Computed values

Crystal & Space group & Case & observed & Theory & Remark & Result \\
\hline
monoclinic Be1 Hg3 Se6 Zn2 & Cm & - & - & r²SCAN & - & average distance from the Se site to its first coordination shell 2.526 Å \\
anatase HfO2 & I4_1/amd & - & HfO2 (phase not stated): formation enthalpy = -1113.7 kJ/mol, or -3.8476 eV/atom & MACE-MPA-0 (machine-learned potential) & - & E_form -3.73 eV atom⁻¹ \\
rhombohedral Cr1 Cu1 S2 & R-3m & -2% [0001] uniaxial strain & unstrained Cr1 Cu1 S2 (R3m): ordered moment = 2.37 μB (for Cr, by neutron diffraction) & GGA-PBEsol & - & hole conductivity effective mass (directional harmonic mean) 0.509 m₀; largest atomic spin magnetic moment 2.822 Bohr magnetons; strain energy 5.141 meV atom⁻¹; uniaxial stress (+ tensile, − compressive) -4.603 GPa \\
monoclinic C2 Hf1 N2 Zr3 & Cm & - & - & LDA & - & E_form -1.62 eV atom⁻¹ \\
monoclinic Al4 Ga1 In1 N6 & Cm & (100) biaxial strain, ε = +1.6% & - & LDA & - & computed E_g 2.46 eV \\
CdSnGe2O7 & C2 & - & - & HSE06@PBE & - & computed minimum direct band gap 3.842 eV \\
open-framework Si (Si24) & - & (001) biaxial strain, ε = -1.5% & - & GGA-PBE & - & strain energy 5.932 meV atom⁻¹; ⟨σ_∥⟩ (tension positive) -2.905 GPa \\
TiV2NbO8 & Cmmm & -1.5% biaxial strain in the (001) plane & - & GGA-PBEsol & - & magnetic moment 0.25 Bohr magnetons per atom \\
rock-salt KF & - & - & band gap = 10.8 eV (rock salt, mostly low-temperature values) & HSEsol+SOC & - & computed minimum direct band gap 8.176 eV \\
orthorhombic N3 Nb1 Ta2 & Ima2 & - & - & LDA & - & E_form -1.57 eV atom⁻¹ \\
zircon-type LuVO4 & I41/amd & +3% uniaxial strain along [001] & unstrained LuVO4 (I41/amd): highest zone-centre phonon = 901 cm⁻¹ (Raman) & PET-OMat-S (machine-learned potential) & without LO-TO splitting & highest-frequency Γ mode without LO–TO splitting 871 1/cm \\
orthorhombic Ge1 Si7 & Pmm2 & - & - & GGA-PBE & - & computed minimum direct band gap 0.657 eV \\
Te1 Zn1 & - & external pressure of 4 GPa & Te1 Zn1 (cubic, F-43m) at ambient pressure: band gap = 2.26 eV (300 K) & GW (G₀W₀@PBE) & - & computed minimum direct band gap 2.184 eV \\
PbSe & - & sheet, -1% biaxial strain in its plane & - & GGA-PBEsol & - & ionization potential (IP) 4.28 eV \\
tetragonal I1 Mg1 Sc1 Se2 & I-4m2 & external pressure of 1.5 GPa & - & HSE03 & - & computed E_g 2.46 eV \\
rhombohedral As1 F1 Tl4 & R-3m & +3% [11-20] uniaxial strain & - & SevenNet-0 (machine-learned potential) & - & strain energy -1.134 meV atom⁻¹; uniaxial stress (+ tensile, − compressive) -0.156 GPa \\
CdTe & P6422 & - & CdTe (cubic, F-43m): band gap = 1.45 eV & HSE06@PBE & - & computed E_g 0.84 eV \\
cubic F1 Rb1 & F-43m & - & - & SevenNet-0 (machine-learned potential) & - & structural energy difference relative to the Pm-3m form -10.35 meV atom⁻¹ \\
tetragonal La2 O6 Ru1 V1 & P4/mmm & external pressure of 7.5 GPa & - & GGA-PBE & doubtful & density of states N(E) averaged over approximately E_F ± 0.2 eV 0.502 states/eV per atom; largest atomic spin magnetic moment 1.250 Bohr magnetons \\
orthorhombic Hf1 P1 Sb1 W1 & Imm2 & (001) biaxial strain, ε = -2.4% & - & GGA-PBEsol & - & density of states N(E) averaged over approximately E_F ± 0.2 eV 0.182 states/eV per atom \\
berndtite (SnS2) & P-3m1 & - & band gap = 2.1 eV (berndtite) & GW (G₀W₀@PBE) & - & computed E_g 2.05 eV \\
orthorhombic Fe1 Mn1 Ni1 Pt1 & Pmmm & - & - & GGA-PBEsol & - & magnetic moment 1.79 Bohr magnetons per atom \\
cubic Ni2 Re1 Sn1 & Fm-3m & - & - & GGA-PBEsol & - & magnetic moment 0.31 Bohr magnetons per atom \\
tetragonal Ta1 W6 & I4/mmm & - & - & GGA-PBE & without LO-TO splitting & highest-frequency Γ mode without LO–TO splitting 207 1/cm \\
triclinic Cu1 H12 N2 O6 Sn1 & P-1 & (100) biaxial strain, ε = +3% & - & PBEsol+D3 & - & magnetic moment 0.05 Bohr magnetons per atom \\
monoclinic Pt3 S1 Se7 Ti1 & Pm & +2.4% [010] uniaxial strain & - & PBE+D3(BJ) & - & volume per atom 20.2 Å³/atom \\
L10 FePt & P4/mmm & external pressure of 10 GPa & FePt (CuAu type (L1_0), P4/mmm) at ambient pressure: a = 2.719, c = 3.722 Å (primitive tetragonal cell, c/a = 1.369); FePt (tetraferroplatinum, P4/mmm) at ambient pressure: density = 15.07 g/cm³ & GGA-PBEsol & - & lattice constant a 2.650 Å; lattice parameter c 3.667 Å; crystal density 16.18 g/cm³; average nearest-neighbor distance ⟨d_NN⟩ 2.622 Å; Pt-site bond length averaged over the 12 nearest neighbours 2.631 Å \\
tetragonal Hf1 Se4 Zr1 & P-4m2 & - & - & SCAN & - & volume per atom 23.7 Å³/atom \\
AgLi7O4 & R-3m & - & - & GGA-PBEsol & - & c44 5.53 GPa \\
molysite (FeCl3) & R-3 & - & - & r²SCAN & - & magnetic moment 0.00 Bohr magnetons per atom \\
rhombohedral C2 Si1 W1 & R3m & - & - & PET-MAD-S 1.6 (machine-learned potential) & - & c44 87.62 GPa; Poisson's ratio ν_H in the Hill approximation 0.295; speed of sound (longitudinal, polycrystalline) 6.714 km/s; polycrystalline shear wave velocity 3.620 km/s; Debye temperature derived from elastic moduli 534.5 K \\
Co4GeSi3 & R3 & +2% biaxial strain in the (0001) plane & - & GGA-PBEsol & - & volume per atom 11.2 Å³/atom \\